[r²SCAN0] BeZn₃S₃Te [P3m1, #156]: theoretical direct band gap = 2.333 eV
[PBEsol] MgY₂SnN₄ [I-42m, #121]: cell volume per atom = 16.0 Å^3/atom
[PBEsol] AgAlO₂ [P6₃/mmc, #194], uniaxially strained by +2% along [0001]: cell volume per atom = 11.1 Å^3/atom [experiment: unstrained AgAlO2 (P63/mmc): volume = 11.09 Å³/atom (diffraction)]
[TM] Ta₃W₂Nb [Cmm2, #35]: N(E) within ~0.2 eV of EF = 0.970 states/eV per atom
[SevenNet-l3i5 (machine-learned potential)] Sr2Zn [I4/mmm]: cell volume per atom = 39.2 Å^3/atom
[LDA] D03 Fe3Ga [Fm-3m]: cell volume per atom = 10.9 Å^3/atom [experiment: Fe3Ga (Pm-3m): volume = 12.45 Å³/atom (diffraction)]
[PBEsol] MgNi₂B₂ [I4/mmm, #139] (remark: without LO-TO splitting): top zone-centre optical mode = 704 cm-1
[LDA] CsKMg₂As₂ [P4mm, #99]: CBM effective mass = 0.14 mₑ
[rMS-RPBEl] TaAu3 [P-6m2] (remark: doubtful: it includes the strain energy of another functional's geometry): formation energy = -0.04 eV atom⁻¹
[r2SCAN] Au₂CdSiS₄ [Pmn2₁, #31]: formation energy = -0.45 eV atom⁻¹
[PBE0] CdHg₃Te₄ [Pmm2, #25]: cell volume per atom = 35.2 Å^3/atom
[PBEsol] Ti₅Al₂ [C2/m, #12], external pressure of 3 GPa (remark: without LO-TO splitting): top zone-centre optical mode = 337 cm-1